First-principles data

TaYN2O (Pmc21, orthorhombic) by GW (G0W0@PBEsol) -> computed min. direct gap 2.871 eV; vs experiment: TaYN2O (alloy, Pnma): band gap 2.1 eV (diffuse reflectance)
AlHgSI (P3m1, trigonal) by DD-RSH-CAM -> computed min. direct gap 2.019 eV
Li2RbSbBr6 (R-3, rhombohedral) by HSE06 hybrid DFT -> computed min. direct gap 3.742 eV
Cs2AlF5 (P4/mmm) by DSH -> computed min. direct gap 12.00 eV
zinc-blende cadmium telluride, +1% biaxial strain parallel to (111) by GLLB-SC -> computed min. direct gap 1.210 eV; vs experiment: unstrained CdTe (zincblende, F-43m): band gap 1.43 eV (298 K)
MoS2 (molybdenum disulphide) (R3m, rhombohedral), in the MoSe2 lattice by HSE06 hybrid DFT -> computed min. direct gap 1.662 eV
scheelite-type barium molybdate (I41/a, tetragonal), +2.4% [100] uniaxial strain, lateral dimensions fixed by DD-r²SCANH -> computed min. direct gap 7.043 eV; vs experiment: unstrained BaMoO4 (scheelite, I41/a): optical gap 4.3 eV (powder, solid-state synthesis at 900 C, crystallite size 154 nm, UV-Vis absorption)
AlInSc2N4 (P2/m, monoclinic) by HSE06 hybrid DFT -> computed min. direct gap 2.712 eV
SrAl2S4 (strontium thioaluminate) (I422, tetragonal) by GGA-PBEsol -> computed min. direct gap 3.808 eV
ZnO (zinc(II) oxide) (P63mc, hexagonal), +0.5% biaxial strain parallel to (11-20) by GW (G0W0@r²SCAN) -> computed min. direct gap 2.199 eV; vs experiment: unstrained ZnO (wurtzite, P63mc): band gap 3.4 eV (300 K)
InSb2Se (P-1, triclinic) by r2SCAN meta-GGA -> computed min. direct gap 0.944 eV
Al2Cs2As2S (C2/m, monoclinic), pressure: 2 GPa by B3LYP -> computed min. direct gap 2.908 eV
Cd4Hg3S6Se (R3m), at 4 GPa by HISS+SOC -> computed min. direct gap 1.018 eV
Al2GaScN4 (Cmmm, orthorhombic), pressure: 16 GPa by HSEsol -> computed min. direct gap 3.495 eV
β-Ga2O3 (C2/m) by DFT-LDA -> computed min. direct gap 2.282 eV; vs experiment: smallest direct gap 4.9 eV (β, ARPES)
SnPb2MgS4 (P2/m, monoclinic), uniaxial [100] strain of -1.2% by HISS -> computed min. direct gap 0.181 eV